Calculated properties

AgLiS (space group Cmcm) by MACE-MPA-0+D3(BJ) (machine-learned potential) => formation energy -0.69 eV/atom
trigonal ordered W$_{0.5}$Mo$_{0.5}$Se$_{2}$ (space group P$\bar{3}$m1) by rVV10 => shear modulus (Hill average) 32.38 GPa, Young's modulus (Hill average) 80.07 GPa, elastic constant C11 168.7 GPa, elastic constant C12 39.54 GPa, elastic constant C13 14.13 GPa
orthorhombic ordered AlP$_{0.5}$As$_{0.5}$ (space group Pmn2$_{1}$) by PET-OMat-S (machine-learned potential) => formation energy -0.55 eV/atom
orthorhombic GeO$_{4}$Zr (space group Pmn2$_{1}$) by MACE-MPA-0+D3(BJ) (machine-learned potential) => volume 11.3 Å³/atom [experimental value: GeO4Zr (I41/a): volume 10.41 Å³/atom (diffraction)]
In$_{6}$S$_{2}$Se$_{3}$Te, atomically thin sheet, +1.2% biaxial strain in its plane by PBE (remark: doubtful) => ionization potential 5.82 eV
SrRuO3 (space group I4/mcm), +0.5% biaxial strain in the (001) plane by PBEsol => volume 11.9 Å³/atom [experimental value: unstrained SrRuO3 (Pnma): volume 12.08 Å³/atom (diffraction)]
tetragonal Ge$_{2}$NbO$_{8}$Y (space group I$\bar{4}$) by SevenNet-l3i5 (machine-learned potential) => shear modulus (Hill average) 64.73 GPa, Young's modulus (Hill average) 174.1 GPa, elastic constant C11 334.6 GPa, elastic constant C12 157.6 GPa, elastic constant C13 124.0 GPa, elastic constant C33 238.5 GPa
trigonal ordered TiSnS$_{3.5}$Se$_{0.5}$ (space group P3m1), +1.6% uniaxial strain along [1-100] by PBE+D3(BJ) (remark: doubtful: the cells may differ in a second way, such as a distortion that only some of them made, so their differences needn't come from the stated change) => mean distance to the nearest neighbour 2.503 Å, shortest distance from Ti to its first shell of neighbours 2.411 Å, longest distance from Ti to its first shell of neighbours 2.600 Å
Ta3Nb2N5 (space group Amm2) by MACE-MPA-0 (machine-learned potential) => formation energy -1.09 eV/atom
BiGeS$_{4}$Sb, atomically thin sheet, +1% biaxial strain in its plane by HSE06@PBE => theoretical band gap 1.10 eV
GaP, atomically thin sheet by r2SCAN+D4 => electron affinity 3.54 eV
TiPtSe2Te2 (space group P-3m1) by rev-vdW-DF2 => density of states within about 0.2 eV of the Fermi level 0.591 states/eV per atom, spin polarisation near the Fermi level 43.13 %, largest spin moment on one atom 0.273 μB